Calculations on ordered Sc<sub>0.4</sub>In<sub>0.4</sub>Ga<sub>0.2</sub>N (space group R-3m) with HSE06 hybrid DFT yield a calculated minimum vertical band gap of 2.855 eV.
Calculations on WMgSe<sub>4</sub> (space group C2/c) with evGW0@r2SCAN yield a calculated minimum vertical band gap of 0.991 eV.
With GW (G₀W₀@r2SCAN), we obtain for GeO<sub>2</sub> (space group I4/m) a calculated minimum vertical band gap of 5.650 eV. When GeO2 (rutile, P42/mnm) is measured, the band gap is 4.68 eV (10 K, optical absorption).
With DD-RSH-CAM, we obtain for AlHgSeI (space group P3m1) (using the HgAlTeI cell parameters) a calculated minimum vertical band gap of 2.166 eV.